DFT results

InGaN₂ (space group Cm, monoclinic), +0.8% strain applied along the [100] axis / PBE0@PBE / calculated band gap: 1.89 eV; vs measured: In0.5Ga0.5N (alloy, wurtzite, P63mc): band gap = 1.75 eV (film, 295 K, optical absorption)
SiSn (space group P6₃mc, hexagonal) / GW (G0W0 from PBE) / calculated band gap: 0.58 eV
Cs2CdPbBr6 (space group P4/mmm), +3% biaxial strain in the (100) plane, other dimensions held / HSE06@PBE / calculated band gap: 1.54 eV
KLiH₂O₂ (space group Pm, monoclinic), biaxially strained by -3% in the (100) plane / PBE+D3 / calculated band gap: 3.06 eV
InAlSb₂ (space group P3m1, trigonal), uniaxial ε_[11-20] = +1.5%, ε_⊥ = 0 / HSE06@PBE / calculated band gap: 0.87 eV
10H-ZnS, +4.5% strain applied along the [0001] axis / HSE06@PBE / calculated band gap: 2.88 eV; vs measured: unstrained ZnS (sphalerite, F-43m): band gap = 3.6 eV
NbMoS₂Se₂ (space group P3m1, trigonal), biaxially strained by -1.2% in the (0001) plane / GFN1-xTB (tight binding) / calculated band gap: 0.00 eV
Li₂BaSrH₆ (space group P4/mmm, tetragonal) / PBE / calculated band gap: 1.98 eV
KLaHfSnO₆ (space group F-43m, cubic) / HSE06@PBE (remark: doubtful) / calculated band gap: 6.91 eV
InGaSe₂, two-dimensional structure / PBE+D3 / calculated band gap: 1.48 eV
ZnSiN₂ (space group R3m, rhombohedral), biaxially strained by -1% in the (0001) plane / HSE06@PBE / calculated band gap: 2.13 eV
YCl₃, two-dimensional structure / PBE0@PBE / calculated band gap: 7.54 eV
InGaPBi (space group P3m1, trigonal) / HSE06 / calculated band gap: 0.00 eV
HfSnTe₄ (space group I-4, tetragonal), biaxially strained by -2.4% in the (001) plane / SCAN / calculated band gap: 0.39 eV
Mn₅FeSn₂ (space group Amm2, orthorhombic), cell parameters taken from Mn₅FeGe₂ / r²SCAN / calculated band gap: 0.00 eV
Cd5ZnTe6 (space group P3m1), +1.5% biaxial strain in the (11-20) plane / PBEsol / calculated band gap: 0.54 eV